Calculated properties

At the DFT-HSE06 level, Cd1 Mg1 Te4 Zn2 (space group Pm) shows a formation energy from the elements of -0.70 eV atom⁻¹. According to DFT-r2SCAN, Ag5Al2 (space group I4/mmm) has a formation energy from the elements of -0.03 eV atom⁻¹. At the SevenNet-l3i5 (machine-learned potential) level, Au1 O1 (space group P2₁/c) (remark: doubtful: it relaxed to a cell whose proportions differ from the given one's by over 8%) shows a formation energy from the elements of -0.01 eV atom⁻¹. At the MACE-MPA-0 (machine-learned potential) level, La1 O2 Sb1 Y1 (space group I4mm) shows a formation energy from the elements of -2.79 eV atom⁻¹. According to r2SCAN-L, Ag4 Al1 Sc5 (space group P4/mmm) (remark: doubtful: it includes the strain energy of another functional's geometry) has a formation energy from the elements of -0.27 eV atom⁻¹. According to vdW-DF3-opt2, Ga6 Mo1 Nb1 Zr8 (space group I4̄2m) (remark: doubtful: it includes the strain energy of another functional's geometry) has a formation energy from the elements of -0.51 eV atom⁻¹. At the DFT-r2SCAN level, Ag5 Cu2 (space group I4/mmm) shows a formation energy from the elements of 0.04 eV atom⁻¹. At the WC level, Ge1 Hf2 O8 Si1 (space group I4̄m2) (remark: doubtful: it includes the strain energy of another functional's geometry) shows a formation energy from the elements of -2.96 eV atom⁻¹. According to r2SCAN+SOC, Mg3Au2Zn (space group P4/mmm) (remark: doubtful: it includes the strain energy of another functional's geometry) has a formation energy from the elements of -0.44 eV atom⁻¹. According to WC, Co1 Ni4 Pt3 (space group P4/mmm) (remark: doubtful: it includes the strain energy of another functional's geometry) has a formation energy from the elements of -0.03 eV atom⁻¹. At the TM level, Hf3 S3 Se5 Ti1 (space group Pm) (remark: doubtful: it includes the strain energy of another functional's geometry) shows a formation energy from the elements of -1.43 eV atom⁻¹. According to DFT-HSE06, Rh5 W4 Zn1 (space group P4/mmm) (remark: doubtful: it includes the strain energy of another functional's geometry) has a formation energy from the elements of -0.29 eV atom⁻¹. According to DFT-r2SCAN, Al4 As7 Ga1 In3 Sb1 (space group Pm) has a formation energy from the elements of -0.44 eV atom⁻¹. At the vdW-DF2 level, Hf2ZrTiPd4Ge8 (space group I4mm) (remark: doubtful: it includes the strain energy of another functional's geometry) shows a formation energy from the elements of -0.20 eV atom⁻¹. According to DFT-r2SCAN, Fe2IrAl3 (space group P4/mmm) has a formation energy from the elements of -0.44 eV atom⁻¹. At the DFT-PBEsol level, Al1 Au3 In1 (space group P2₁/m) shows a formation energy from the elements of -0.26 eV atom⁻¹. According to DFT-PBEsol, V3CoNi2 (space group P4/mmm) has a formation energy from the elements of -0.20 eV atom⁻¹. According to DFT (LDA), Co1 Pt1 Zr4 (space group I422) (remark: doubtful: it includes the strain energy of another functional's geometry) has a formation energy from the elements of -0.52 eV atom⁻¹. At the DFT-r2SCAN level, Cu4 La3 S4 Te4 Y1 (space group P1) shows a formation energy from the elements of -1.48 eV atom⁻¹. At the DFT-HSE06 level, Cu3 Zr1 (space group P6₃/mmc) (remark: doubtful: it includes the strain energy of another functional's geometry) shows a formation energy from the elements of -0.02 eV atom⁻¹. At the PET-OMAD-S (machine-learned potential) level, MgAg3In3 (space group R-3) shows a formation energy from the elements of -0.07 eV atom⁻¹. According to OFR2, Al2 Au1 Ba1 Ge1 (space group I4mm) (remark: doubtful: it includes the strain energy of another functional's geometry) has a formation energy from the elements of -0.60 eV atom⁻¹. According to DFT-PBEsol, Mn6BGe2 (space group P-62m) has a formation energy from the elements of -0.21 eV atom⁻¹. As measured, S3 Sn2 (Pnma) has a formation enthalpy of -263.59 kJ/mol (298 K). At the rSCAN level, S3 Sn2 (space group P2₁/m) (remark: doubtful: it includes the strain energy of another functional's geometry) shows a formation energy from the elements of -0.44 eV atom⁻¹. According to DFT-r2SCAN, As6 Cu6 Hf1 Zr2 (space group P3̄1m) has a formation energy from the elements of -0.56 eV atom⁻¹. At the DFT-PBEsol level, Al1 Nb2 V3 (space group R3̄m) shows a formation energy from the elements of -0.12 eV atom⁻¹. According to PET-OMat-S (machine-learned potential), Ba5 S6 Sn1 (space group C2/m) has a formation energy from the elements of -1.79 eV atom⁻¹. At the r2SCAN+rVV10 level, In1 Ru2 Ta1 (space group P4/mmm) shows a formation energy from the elements of -0.42 eV atom⁻¹. Experimentally, CuInS2 (I-42d) has a formation enthalpy of -222 kJ/mol (give or take 0.034, from 902 to 1,110 K, by Knudsen-cell mass spectrometry). At the r2SCAN+rVV10 level, chalcopyrite CuInS₂ (remark: doubtful: it includes the strain energy of another functional's geometry) shows a formation energy from the elements of -0.69 eV atom⁻¹. According to DFT-r2SCAN, In1 Ru3 Sc2 (space group Cmmm) has a formation energy from the elements of -0.43 eV atom⁻¹. According to DFT-PBEsol, ZrPd2In (space group P4/mmm) has a formation energy from the elements of -0.63 eV atom⁻¹. According to DFT-PBEsol, Ti2NbCu12 (space group I4/m) has a formation energy from the elements of -0.02 eV atom⁻¹.